* cubic barium titanium oxide: PW91 volume 13.0 Å³/atom [measured: volume = 12.86 Å³/atom (diffraction)]
* V₄TiSi₃ (I4/mcm, No. 140): PET-OMAD-S (machine-learned potential) volume 13.0 Å³/atom
* AlIn₃As₄ (Pmm2, No. 25): vdW-DF-cx calculated gap between filled and empty levels 0.027 eV
* 2H-gallium antimonide(10-10) slab, film 7.5 angstroms in thickness: r2SCAN surface energy 0.47 J/m2